DFT results

When Zn at the vanadium position (Zn_V) in zircon ScVO4 (1 of 6 replaced) is calculated with DD-r²SCANH, the computed largest gap near EF is 3.047 eV, the computed ε(lowest unoccupied) − ε(highest occupied) is 0.000 eV, the total spin moment ms of the cell is 1 μ_B and the largest local magnetic moment (spin contribution) is 0.209 μ_B. Measurements on undoped ScVO4 (I41/amd) find an optical gap of 3.49 eV (77 K, lowest band of the luminescence excitation spectrum).

We ran HSE06 hybrid DFT on As at the Ga position (As_Ga) in InGaZnO4 in R3m (1 of 4 replaced) and found that its computed largest gap near EF is 1.770 eV and its computed ε(lowest unoccupied) − ε(highest occupied) is 1.770 eV. In experiments on undoped InGaZnO4 (R-3m), the band gap is 3.5 eV (single crystal).

When a neutral Hf-on-Sn antisite defect (Hf_Sn) (site 1 of 2) in HfZrSn2S8 in I-4m2 (cell size N_atoms = 24) is calculated with DFT (PBEsol), the computed largest gap near EF is 1.219 eV and the computed ε(lowest unoccupied) − ε(highest occupied) is 1.219 eV.

When Zr6N7Br in R3 (middle pair) is calculated with HSE06 hybrid DFT, the computed largest gap near EF is 2.179 eV and the computed ε(lowest unoccupied) − ε(highest occupied) is 0.178 eV.

When Rb4Cl3Br in I4/mmm is calculated with HSE06 hybrid DFT, the computed largest gap near EF is 5.825 eV and the computed ε(lowest unoccupied) − ε(highest occupied) is 5.825 eV.

We ran optB88-vdW on KNa2YI6 in R3 and found that its computed largest gap near EF is 3.315 eV and its computed ε(lowest unoccupied) − ε(highest occupied) is 3.315 eV.

When Bi substituting for Sn in CdSnO3 in Pnma (25% Bi) is calculated with optB88-vdW, the computed largest gap near EF is 0.872 eV and the computed ε(lowest unoccupied) − ε(highest occupied) is 0.000 eV. Experimentally, undoped CdSnO3 (Pnma) has a band gap of 3.0 eV (powder).

When MgNbOsGa in F-43m is calculated with HSE06 hybrid DFT, the computed largest gap near EF is 0.971 eV and the computed ε(lowest unoccupied) − ε(highest occupied) is 0.971 eV.